DFT results

Formula, Symmetry, Case, Method, Remark, Volume [Å³ per atom], experiment
Y2GaAl3N6, Cm, -, DFT-PBEsol, -, 12.7, -
α-lithium gallate, R-3m, [0001] axis strained uniaxially by -1%, DFT-PBEsol, -, 8.8, unstrained LiGaO2 (Pna21): volume 10.75 Å³/atom (diffraction)
BAl3Sb4, Pmm2, at 3 GPa, CHGNet 0.3.0 (machine-learned potential), -, 23.8, -
AgBiGe2P4, I-4, "biaxial ε∥ = +1%, (001) plane", DFT (LDA), -, 22.4, -
Y2Sc3Al2N7, Imm2, -, PET-MAD-S 1.6+D3(BJ) (machine-learned potential), -, 11.4, -
Ru2BSb, P21, -, SevenNet-l3i5 (machine-learned potential), -, 15.3, -
L10 platinum manganese, -, -, PBE+rVV10L, -, 14.4, volume 13.79 Å³/atom (diffraction)
Mn2HgSn, Pmmm, "biaxial ε∥ = +4.5%, (100) plane", DFT-PBE, -, 18.9, -
WMoRu6, P-6m2, -1% uniaxial strain along [0001], PET-OMAD-S (machine-learned potential), -, 13.7, -
MoSeTe, P-6m2, -, PBE+D3(BJ), -, 21.7, -
KH3F4, R-3c, [1-100] axis strained uniaxially by +4.5%, PET-MAD-S 1.6 (machine-learned potential), doubtful: it relaxed to a cell whose proportions differ from the given one's by over 8%, 11.6, unstrained KH3F4 (R-3c): volume 11.86 Å³/atom (diffraction)
CuFe2S4, Fd-3m, at 1.5 GPa, DFT-r2SCAN, -, 15.3, -
antifluorite K2Se, Fm-3m, -, DFT (LDA), -, 34.7, volume 37.69 Å³/atom (diffraction)
HfWO5, I4mm, -, SevenNet-0 (machine-learned potential), -, 19.7, -
Al2Co, I4/mmm, -, MACE-MPA-0 (machine-learned potential), -, 12.6, -
AgCu4CoSn2, R3m, -, PET-OMat-S (machine-learned potential), -, 15.0, -
In4SbBi3, Amm2, [010] axis strained uniaxially by +1.6%, SevenNet-l3i5 (machine-learned potential), -, 31.1, -
Ge2SnSe2Te, I4/mmm, -, DFT-PBE, -, 27.0, -
HfMoCN, R3m, -, PET-OMat-S (machine-learned potential), -, 11.2, -
Zr10Al7, P-31m, -, DFT-PBEsol, -, 20.0, -
ceria (CeO2), Fm-3m, +0.5% biaxial strain in the (001) plane, PBE+D3, -, 13.5, "unstrained CeO2 (Fm-3m): volume 13.18 Å³/atom (298 K, diffraction)"
orthorhombic zinc silicon nitride, -, at 10 GPa, DFT (LDA), -, 9.6, -
WTiGe2, Pmm2, [001] axis strained uniaxially by -2.25%, DFT-PBEsol, -, 15.3, -
PtCdSi, F-43m, -, SevenNet-l3i5 (machine-learned potential), -, 19.5, -
HgZn3S2Se2, Amm2, "biaxial ε∥ = +2%, (010) plane", DFT-PBEsol, -, 22.7, -
Ni2AuGe, Fm-3m, -, BLYP, -, 14.7, -
CaIn2, P6_3/mmc, "biaxial ε∥ = +1%, (10-10) plane", PET-OMat-S (machine-learned potential), -, 28.2, -
Ga8P3As2Sb3, Pm, "biaxial ε∥ = -1.2%, (100) plane", DFT (LDA), -, 23.0, -
RbNb2O5, Cmmm, -2.25% biaxial strain in the (001) plane, rev-vdW-DF2, -, 12.4, -
CaMn2Sb2, P-3m1, -0.8% biaxial strain in the (0001) plane, PET-OMat-S (machine-learned potential), -, 26.4, -
TiAlO3, R-3, -, DFT-PBEsol, -, 9.5, -
TaNbC2, Imma, -, MACE-MPA-0 (machine-learned potential), -, 11.3, -